First-principles data

Compound  Symmetry  System  Theory  V/N [Å^3/atom]  observed
β-GaSe  P63/mmc  -1% biaxial strain in the (0001) plane  SevenNet-l3i5+D3(BJ) (machine-learned potential)  24.2  unstrained GaSe (P63/mmc): volume 24.13 Å³/atom (diffraction)